Computed values

crystal  space group  case  method  remark  result  experiment
B2 AlRu  -  -  r2SCAN  -  E_form -0.73 eV/atom  formation enthalpy -124 kJ/mol (give or take 0.017, by direct synthesis calorimetry)
B2Co3Lu  P6/mmm  -  PBEsol  -  mean atomic volume 10.3 Å³ per atom  volume 10.77 Å³/atom (diffraction)
CdKSb  P4/nmm  germanium at the antimony position (Ge_Sb), 1 of 8 replaced  TPSS  doubtful: it includes the strain energy of another functional's geometry  energy of substitution 0.96 eV  -
delafossite AlAuO2(11-20) surface  R-3m  t_film = 4.3 Å  MACE-MPA-0 (machine-learned potential)  -  surface energy σ 1.26 J m-2  -
MoW  -  film, in (100) orientation,, roughly 8 Å in thickness, outermost Mo sites occupied by Re  PBEsol  -  theoretical band-gap energy 0.00 eV  -
ThAl3  P63/mmc  -  r²SCAN+SOC  -  E_form -0.44 eV/atom  formation enthalpy -26.7 kcal/mol (298 K)
LaO3Y(10-10) surface  R32  t_film = 6.9 Å  r²SCAN+D3(BJ)-ATM  -  electron affinity χ 1.34 eV  -
SeTe4Zn5  R3m  -  PET-MAD-S 1.6 (machine-learned potential)  -  softest optical mode frequency at q = 0 (negative if unstable) 31.90 cm-1  -
CoRh(11-20) surface  R-3m  t_film = 3.9 Å  PBE  -  near-Fermi-level density of states (DOS, window half-width ≈ 0.2 eV) 1.704 states/eV per atom; spin polarization near the Fermi level -26.34 %; maximum local spin moment 2.003 Bohr magnetons  -
Cd4Zn4Se3Te5  Pm  -  PBE  -  theoretical maximum gap around the Fermi energy 0.572 eV; theoretical energy gap between occupied and unoccupied states 0.572 eV  -
ε-Au3In  -  -  PBE  -  mean atomic volume 19.0 Å³ per atom  volume 17.98 Å³/atom (diffraction)
Ni(001) surface  -  t_film = 13.9 Å  PBEsol  -  workfunction 5.05 eV  work function 5.22 eV ((001) face)
FeAs2  Pnnm  (010) surface, 18.0 Å film  MS2  doubtful  valence band maximum below the vacuum level 5.23 eV  -
B2NbO8Ta  I-4m2  neutral niobium-on-tantalum antisite defect (Nb_Ta), simulation box of 48 atoms  PBE  -  average outward relaxation of the first-neighbor shell around the defect 0.000 angstrom; maximum host-atom displacement 0.003 angstrom  -
Ge3Si5  R3m  Sb substituting for Ge (site 3 of 3), 1 in 12  PET-OMAD-S (machine-learned potential)  -  energy of substitution 0.85 eV  -
AlGa2P2Sb(100) surface  I-4m2  t_film = 6.1 Å  PBEsol  doubtful: it includes the strain energy of another functional's geometry  surface energy σ 0.79 J m-2  -